C4H7NO2S (P212121): calculated and measured properties

### Volume
| source | value | notes |
|---|---|---|
| r²SCAN+rVV10 | 8.85 Å³/atom | calculated |
| measured | 9.34 Å³/atom | 293 K, diffraction |